Calculated properties

At the MACE-MPA-0 (machine-learned potential) level, monoclinic Sn<sub>3</sub>C<sub>2</sub>Ge (space group No. 8) (remark: without LO-TO splitting) shows a top zone-centre optical mode of 498 cm^-1.
According to HSE06@PBE, monoclinic LuGa<sub>2</sub>AlO<sub>6</sub> (space group No. 8) (-1.5% (001) biaxial strain) has a calculated direct band gap of 5.038 eV.
At the LDA level, cubic tungsten diselenide (space group No. 205) shows an electronic DOS in a window of about ±0.4 eV centered on the Fermi energy of 1.087 states/eV per atom and an E − E_2H of 646.6 meV per atom.
At the GGA-PBEsol level, rhombohedral AlIn<sub>2</sub>GaSe<sub>6</sub> (space group No. 146) shows a ΔH<sub>f</sub> of -0.5 eV per atom.
According to MEAM (force field), wurtzite AlN (space group P63mc) (-3% uniaxial strain along [11-20]) has a volume of 10 Å³/atom. As measured, unstrained AlN (P63mc) has a volume of 10.43 Å³/atom (diffraction).
According to LDA, NbRu2Al (space group P4/mmm) (+2.25% shear strain between [110] and [001]) has a lowest Γ-point phonon frequency excluding acoustic modes (imaginary reported as negative) of 159.6 cm^-1.
At the GGA-PBE level, SnGe7 (space group Cm) (+1% biaxial strain in the (001) plane) shows a volume of 26 Å³/atom.
According to GFN1-xTB (tight binding), a two-dimensional (2D) nanosheet of W<sub>2</sub>MoS<sub>4</sub>Se<sub>2</sub> (+2% in-plane biaxial strain) has a harmonic average of the effective mass of holes over crystal directions of 1.118 m_0, an energy difference ΔE with respect to the unstrained lattice of 8.968 meV per atom and an avg. in-plane σ<sub>2D</sub> (tension > 0) of 2.266 N/m.
At the r²SCAN level, tetragonal NaNiCrF<sub>6</sub> (space group No. 102) shows a maximum local spin moment of 2.900 Bohr magnetons.
At the GGA-PBEsol level, trigonal In<sub>2</sub>AlAs<sub>2</sub>Sb (space group No. 156) (-2.4% (0001) biaxial strain) (remark: without LO-TO splitting) shows a top zone-centre optical mode of 343 cm^-1.
At the GGA-PBEsol level, monoclinic Hf<sub>3</sub>Si<sub>3</sub>N<sub>8</sub> (space group No. 6) shows a calculated band gap of 2.1 eV.
According to WC, cubic TiMo (space group No. 221) has a volume of 15 Å³/atom.
At the PET-OMAD-S (machine-learned potential) level, tetragonal Ag<sub>6</sub>InSn (space group No. 123) shows a lowest Γ-point phonon frequency excluding acoustic modes (imaginary reported as negative) of 65.99 cm^-1.
At the RPBE level, cubic Laves phase ZrZn<sub>2</sub> shows a bulk modulus B<sub>0</sub> of 103 GPa.
At the LDA level, monoclinic Hf<sub>5</sub>C<sub>3</sub>Si<sub>2</sub> (space group No. 12) (under an applied pressure of 3 GPa) shows a volume of 14 Å³/atom.
According to PET-OMat-S (machine-learned potential), tetragonal W<sub>3</sub>MoO<sub>12</sub> (space group No. 107) (-1.5% (100) biaxial strain) has a volume of 14 Å³/atom.